DFT results

Li3Sb in Fm-3m, neutral Li vacancy (next to 4 Li and 4 Sb), 32-atom cell by DFT-LDA (remark: doubtful) → calculated width of the largest electronic gap close to E<sub>F</sub> 0.792 eV [observed: undoped Li3Sb (β, Fm-3m): band gap = 1.25 eV]
MgSnN<sub>2</sub> in R3m, no. 160, neutral vacant nitrogen site (next to 3 Mg and 1 Sn), 28-site supercell by MS2 → calculated width of the largest electronic gap close to E<sub>F</sub> 0.891 eV, calculated HOMO-LUMO gap 0.000 eV [observed: undoped MgSnN2 (alloy, Fm-3m): band gap = 2.3 eV]
CdSnO<sub>3</sub> in R32, no. 155 by DFT (PBE) → calculated width of the largest electronic gap close to E<sub>F</sub> 0.540 eV, calculated HOMO-LUMO gap 0.540 eV [observed: CdSnO3 (Pnma): optical gap = 3.0 eV (at an unstated temperature)]
MgZnO2 in P3m1, Ag substituting for Zn, under +3% of biaxial strain in the (0001) plane, 1 in 9 by DFT-LDA → calculated width of the largest electronic gap close to E<sub>F</sub> 0.954 eV, calculated HOMO-LUMO gap 0.266 eV [observed: Mg0.5Zn0.5O (alloy): band gap = 4.5 eV (film)]
Ca<sub>3</sub>GeS in Pnma, no. 62, nitrogen substituting for sulfur, doped with 25% nitrogen by r2SCAN+rVV10 → calculated width of the largest electronic gap close to E<sub>F</sub> 0.944 eV, calculated HOMO-LUMO gap 0.000 eV
Mg2Zn5O7 in R3m by PBE+D3 → calculated width of the largest electronic gap close to E<sub>F</sub> 1.110 eV, calculated HOMO-LUMO gap 1.110 eV
RbKCl2 in P4/mmm by B3LYP → calculated width of the largest electronic gap close to E<sub>F</sub> 6.960 eV, calculated HOMO-LUMO gap 6.960 eV
Mg<sub>2</sub>SnSiN<sub>4</sub> in I-4, no. 82, indium substituting for silicon, +3% biaxial strain in the (001) plane, 1/4 doping by DFT (PBEsol) → calculated width of the largest electronic gap close to E<sub>F</sub> 1.719 eV, calculated HOMO-LUMO gap 0.000 eV
W<sub>2</sub>Mo<sub>2</sub>S<sub>5</sub>Se<sub>3</sub> in Cm, no. 8 by revTPSS → calculated width of the largest electronic gap close to E<sub>F</sub> 0.820 eV, calculated HOMO-LUMO gap 0.820 eV
C40 MoSi<sub>2</sub> by MS2 → calculated width of the largest electronic gap close to E<sub>F</sub> 0.210 eV, calculated HOMO-LUMO gap 0.210 eV
Zr<sub>3</sub>Hf<sub>3</sub>N<sub>8</sub> in Imm2, no. 44, neutral vacant zirconium site (6-fold site), 28-site supercell by hybrid DFT (HSE06) (remark: doubtful: the moment doesn't fit the electron count, so bands are partly filled on this k-mesh) → calculated width of the largest electronic gap close to E<sub>F</sub> 0.771 eV, calculated HOMO-LUMO gap 0.000 eV, cell spin magnetic moment 2.5 Bohr magnetons, maximum spin magnetic moment on a single atom 0.328 Bohr magnetons
Al4P3As in R3m, Ge substituting for As, 1 in 4 by DFT-LDA → calculated width of the largest electronic gap close to E<sub>F</sub> 0.592 eV, calculated HOMO-LUMO gap 0.000 eV
In<sub>2</sub>Ga<sub>2</sub>SSe<sub>3</sub> in P3m1, no. 156, neutral vacant selenium site (site 1 of 3), +1% biaxial strain in the (0001) plane of the ordered structure, 32-atom supercell by HSE06@PBE → calculated width of the largest electronic gap close to E<sub>F</sub> 0.850 eV, calculated HOMO-LUMO gap 0.850 eV
BP in P-6m2 by DFT (PBEsol) → calculated width of the largest electronic gap close to E<sub>F</sub> 0.558 eV, calculated HOMO-LUMO gap 0.558 eV [observed: BP (F-43m): band gap = 2.0 eV (300 K)]
InGaO<sub>3</sub> in R32, no. 155 by DFT (PBEsol) → calculated width of the largest electronic gap close to E<sub>F</sub> 1.595 eV, calculated HOMO-LUMO gap 1.595 eV [observed: InGaO3 (β-Ga2O3 type, C2/m): band gap = 3.3 eV (approximate)]
CdZnTe2 in R3m by DFT (PBE) → calculated width of the largest electronic gap close to E<sub>F</sub> 0.625 eV, calculated HOMO-LUMO gap 0.625 eV